crystal	symmetry	system	functional	remark	result	experimental value
PtPd2GaAl2	#65	-	PET-OMat-S (machine-learned potential)	-	V/N 15 Å³/atom	-
Lu2Dy2Ni2C5	#25	-	DFT (PBE)	-	V/N 14 Å³/atom	-
CdPbSeTe	#25	-	PBE0	-	theoretical Eg 1.7 eV	-
SnGeO3	#155	-	MACE-MPA-0+D3(BJ) (machine-learned potential)	-	V/N 13 Å³/atom	-
Co3SeSn2S	#160	-	RPBE	-	magnetization M 0.1 μB per atom	-
ScBSF4	#216	-	DFT (PBEsol)	doubtful	me* 1.79 mₑ	-
CsSnF3	Pm-3m	-	PET-MAD-S 1.6 (machine-learned potential)	-	formation energy from the elements -2.6 eV per atom	-
CaTa2O6 (calcium metatantalate)	#136	biaxially strained by +2.4% in the (100) plane, cell otherwise fixed	DFT (PBE)	-	⟨σ∥⟩ (tension positive) 8.984 GPa	-
CuS	P42/mmc	at 20 GPa	DFT (LDA)	without LO-TO splitting	highest phonon wavenumber at q = 0 (without LO–TO splitting) 447 cm-1	CuS (hexagonal covellite, P63/mmc): highest zone-centre phonon 474.6 cm⁻¹ (powder, nanostructure, Raman spectroscopy)
cubic gallium(III) antimonide	-	+1.5% biaxial strain parallel to (001)	vdW-DF2	-	min. optical phonon freq. at Γ (imag. as negative) 177.2 cm-1	-
Pb2InSbO6	#123	-	PBEsol+U	-	me* 0.31 mₑ	-
RuRh3Co2	#12	-	DFT (PBEsol)	-	formation energy from the elements 0.1 eV per atom	-
SrNbO2Te	#123	-	DFT (LDA)	-	ρ 6.016 g cm⁻³; mean nearest-neighbour distance 2.373 Å; a 4.129 Å; c 5.506 Å; mean Te-site bond distance (CN = 2) 2.753 Å	-
MnFeNi2	#47	+2% biaxial strain parallel to (100)	PET-OMat-S (machine-learned potential)	-	E_strained − E_unstrained 7.758 meV per atom; ⟨σ∥⟩ (tension positive) 5.281 GPa	-
Nb2Mo2S5Se3	-	2D slab	GFN1-xTB (tight binding)	-	density of electronic states g(E) within roughly 0.2 eV on either side of the Fermi level 0.789 states/eV per atom	-
MnZn3	P-6m2	-	DFT (PBE)	not the ground state	magnetization M 0.6 μB per atom	-
L12-ordered Fe3Au	-	-	MACE-MPA-0 (machine-learned potential)	-	V/N 14 Å³/atom	-
SiGeO4	#216	-	DFT (PBEsol)	doubtful: two programs disagree under PBEsol	V/N 19 Å³/atom	-
CdZnSnO4	#26	at 16 gigapascals	PW91	-	me* 0.17 mₑ	-
Ga2AlPAs2	#5	-	DFT (PBEsol)	-	formation energy from the elements -0.4 eV per atom	-
BaCrS2	#129	-	DFT (PBE)	doubtful	density of electronic states g(E) within roughly 0.2 eV on either side of the Fermi level 0.140 states/eV per atom; near-EF spin polarization 61.50 %	-
PdNi3Si4	Pm	+1.2% uniaxial strain along [001]	WC	-	density of electronic states g(E) within roughly 0.2 eV on either side of the Fermi level 0.271 states/eV per atom	-
BiMn2VO7	#8	+2% biaxial strain parallel to (001)	DFT (PBE)	-	me* 0.77 mₑ	-
RuIrO4	P21/c	-	SCAN	doubtful: it includes the strain energy of another functional's geometry	formation energy from the elements -1.0 eV per atom	-
BaSrZr2O6	Amm2	-	DFT (LDA)	-	reciprocal of the direction-averaged inverse hole effective mass 1.246 mₑ	-
K3Cl2Br	#164	+2% biaxial strain parallel to (0001)	DFT (PBEsol)	without LO-TO splitting	highest phonon wavenumber at q = 0 (without LO–TO splitting) 141 cm-1	-
YInN2	#129	+1.5% biaxial strain parallel to (001)	DFT (r2SCAN)	-	theoretical Eg 1.0 eV	-
HfZr3S8	#38	-	DFT (PBEsol)	-	me* 0.16 mₑ	-
TaMoTe4	-	sheet, +1% biaxial strain in its plane	r2SCAN+rVV10	-	density of electronic states g(E) within roughly 0.2 eV on either side of the Fermi level 0.649 states/eV per atom	-
Mg2CdZnO4	#156	-	DFT (PBE)	-	a 3.368 Å; c 10.90 Å; ρ 4.506 g cm⁻³; mean nearest-neighbour distance 2.015 Å; d_min(Cd–first shell) 2.171 Å; longest Cd bond length in the first coordination shell 2.256 Å	-
cubic perovskite lanthanum aluminum oxide	-	-	GW (G0W0 from PBE)	-	theoretical Eg 4.6 eV	LaAlO3 (perovskite): band gap 5.6 eV (d-state bandgap)
HfTeF2	P4/mmm	-1% biaxial strain in the (001) plane	PET-MAD-S 1.6 (machine-learned potential)	-	V/N 23 Å³/atom	-